Calculated properties

Formula & Space group & Case & lab value & Functional & Remark & Result \\
\hline
monoclinic PTeSe & C2/m & - & - & DFT (r2SCAN) & - & mean P-site bond distance (CN = 6) 2.764 angstrom \\
zinc blende MgSe & - & biaxial ε∥ = +1.2%, (001) plane & unstrained MgSe (zinc blende, F-43m): band gap 4.05 eV (300 K) & DFT-LDA & - & calculated minimum direct energy gap 2.459 eV \\
Al2AsSb & P-4m2 & -1.2% biaxial strain in the (001) plane & - & WC & - & calculated energy band gap 0.69 eV \\
FeIr3 & P4/mmm & - & - & hybrid DFT (HSE06) & - & cell volume per atom 13.8 Å³ per atom \\
hexagonal GeC & P-6m2 & - & - & GFN1-xTB (tight binding) & - & cell volume per atom 11.3 Å³ per atom \\
CaPt2BP & I4mm & - & - & DFT (r2SCAN) & - & mean density of states in a window of roughly ±0.2 eV centred on EF 0.399 states/eV per atom; intraband plasma frequency ωp (isotropic average) 3.059 eV; bare in-plane plasma frequency ωp,ab 2.350 eV; c-axis unscreened plasma energy 4.127 eV; directionally averaged resistivity–mean free path product 23.70 10⁻¹⁶ Ω m²; resistivity–mean free path product in the basal plane 35.89 10⁻¹⁶ Ω m² \\
triclinic PN2Br5 & P1 & - & - & rev-vdW-DF2 & - & cell volume per atom 30.9 Å³ per atom \\
trigonal Ru4W3Ta2 & P-3m1 & - & - & MACE-MPA-0 (machine-learned potential) & - & heat of formation 0.01 eV atom⁻¹ \\
trigonal SnZr2Se3Te3 & P3m1 & - & - & rVV10 & - & bulk modulus 30 GPa \\
monoclinic SiH4 & C2/c & P = 8 GPa & - & rVV10 & - & lowest Γ-point phonon frequency excluding acoustic modes (imaginary reported as negative) 97.04 cm-1 \\
rhombohedral SrRaSTe & R3m & +2% strain applied along the [0001] axis & - & DFT (PBEsol) & - & cell volume per atom 35.5 Å³ per atom \\
Ba2AlTaO6 & Fm-3m & - & - & MACE-MPA-0+D3(BJ) (machine-learned potential) & - & heat of formation -3.24 eV atom⁻¹ \\
YCuSn & P63mc & on the lattice of ZrCuSn & - & HISS & - & mean density of states in a window of roughly ±0.2 eV centred on EF 0.114 states/eV per atom \\
rock salt InAs & Fm-3m & biaxial ε∥ = -2%, (001) plane & unstrained InAs (zincblende, F-43m): highest zone-centre phonon 217.4 cm⁻¹ (300 K, polarized micro-Raman) & PET-OMat-S (machine-learned potential) & without LO-TO splitting & maximum zone-center phonon frequency (no LO-TO splitting) 123 cm-1 \\
tetragonal zircon BiVO4 & I41/amd & -1.6% biaxial strain in the (001) plane & - & DFT (r2SCAN) & - & calculated energy band gap 2.70 eV \\
orthorhombic Au8WMo & Cmmm & - & - & DFT (PBEsol) & - & bulk modulus 199 GPa \\
hexagonal CuSrP & P63/mmc & - & - & PET-MAD-S 1.6 (machine-learned potential) & - & cell volume per atom 20.7 Å³ per atom \\
wurtzite ZnO & - & [0001]–[11-20] shear strain: +4.5% & - & DFT (r2SCAN) & - & average nearest-neighbour interatomic distance 1.974 angstrom; shortest Zn nearest-neighbour distance 1.974 angstrom; maximum distance from Zn to its first-shell neighbors 1.981 angstrom \\
orthorhombic VW3 & Cmmm & - & - & DFT (PBEsol) & - & mean density of states in a window of roughly ±0.2 eV centred on EF 0.481 states/eV per atom; average vF 6.245 10⁵ m/s; G_VRH 128.5 GPa; Hill-averaged Young's modulus 335.9 GPa; Poisson's ratio (Voigt–Reuss–Hill average) 0.307; longitudinal sound speed in the polycrystalline material 5.267 km/s \\
rhombohedral PbCdO3 & R-3 & - & - & PBE0 & - & calculated minimum direct energy gap 1.808 eV \\
rhombohedral Hf2CSb & R-3m & - & - & hybrid DFT (HSE06) & doubtful: it includes the strain energy of another functional's geometry & heat of formation -0.77 eV atom⁻¹ \\
hexagonal NbTa5N6 & P-62m & - & - & hybrid DFT (HSE06) & - & calculated energy band gap 0.00 eV \\
monoclinic SnSrLi2TeSe3 & Cm & - & - & DFT (r2SCAN) & - & εs 11.4 \\
InGa5Sb6 & P-4m2 & - & - & DFT (r2SCAN) & without LO-TO splitting & maximum zone-center phonon frequency (no LO-TO splitting) 225 cm-1 \\
tetragonal Zn3NiMg4 & P4/mmm & - & - & hybrid DFT (HSE06) & doubtful: it includes the strain energy of another functional's geometry & heat of formation -0.09 eV atom⁻¹ \\
HfTi2SiO8 & Cmm2 & - & - & DFT (PBEsol) & - & lowest Γ-point phonon frequency excluding acoustic modes (imaginary reported as negative) -151.4 cm-1; average ε∞ 6.127; orientationally averaged refractive index in the long-wavelength limit 2.475 \\
Na3La2AcTe6 & C2/m & - & - & DFT (r2SCAN) & - & cell volume per atom 35.7 Å³ per atom \\
orthorhombic In2Ga3As4Sb & Imm2 & - & - & DFT (PBEsol) & - & Debye temperature from elastic constants 267.3 K \\
orthorhombic TlAgSe & Pnma & biaxial ε∥ = -2.4%, (010) plane & - & PBEsol+D3(BJ) & - & calculated minimum direct energy gap 0.481 eV \\
rhombohedral MgCN2 & R-3m & +1% strain applied along the [0001] axis & - & DFT-LDA & - & strain energy 1.122 meV/atom; uniaxial stress (tension positive) 3.756 GPa \\
SnMoS3Te & P3m1 & - & - & rVV10 & - & mean density of states in a window of roughly ±0.2 eV centred on EF 0.179 states/eV per atom \\
GeSi10C & P3m1 & -3% biaxial strain in the (0001) plane & - & DFT (PBEsol) & without LO-TO splitting & maximum zone-center phonon frequency (no LO-TO splitting) 714 cm-1 \\